DFT results

1. rhombohedral La2MgGeO6 (space group #148): DFT-r2SCAN net spin moment 0.00 Bohr magnetons per atom
2. monoclinic TiNbSn2 (space group #6): PET-MAD, harmonic, on a structure that the potential relaxed and DFT didn't wavenumber of the lowest-lying q = 0 optical phonon computed with an ML potential (negative for an unstable mode) 41 cm-1, maximum phonon frequency at Γ from a machine-learned interatomic potential (no NAC) 282 cm-1, lowest phonon frequency at cell-doubling wavevectors from a machine-learning potential (negative if imaginary) 24 cm-1, largest imaginary phonon frequency from a machine-learning potential (given as negative, 0 if none) 0 cm-1, maximum phonon frequency (machine-learning potential) 282 cm-1, first moment of the normalised phonon DOS from a machine-learned potential 152 cm-1
3. trigonal Hf2SiN4 (space group #164): DFT-r2SCAN mass per unit volume 8.64 g/cm³, signed distance to the hull of all other phases (positive above) 147 meV atom⁻¹, cohesive energy 6.75 eV per atom
4. monoclinic CrVBO5 (space group #15): DFT-r2SCAN maximum atomic magnetic moment μ_max 2.27 μB, saturation magnetisation μ_0M_s 0.30 T, E(lowest non-FM order) − E(FM) 6 meV per magnetic atom
5. NiAs-type manganese selenide (space group #194): DFT-HSE06 volume 20.2 Å3/atom; vs experiment: MnSe (P63mc): volume 24.70 Å³/atom (diffraction)
6. monoclinic Cr2NiIn (space group #11): DFT-r2SCAN maximum atomic magnetic moment μ_max 2.72 μB, saturation magnetisation μ_0M_s 0.00 T, Fermi-level spin polarization magnitude 0.00 %
7. orthorhombic CoAlB (space group #47): DFT-r2SCAN net spin moment 0.16 Bohr magnetons per atom
8. Th5Co2Pd13 (space group C2/m): DFT-r2SCAN bulk elastic modulus 149 GPa